| crystal | symmetry | measured | theory | calculated E_g^dir [eV] |
|---|---|---|---|---|
| SnWO5 | I4mm | - | r2SCAN | 2.651 |
| tetragonal SiO2 | I4/mcm | SiO2 (P42/mnm): optical gap 8.75 eV (single crystal, 290 K, optical absorption threshold) | PBE+D3(BJ) | 5.280 |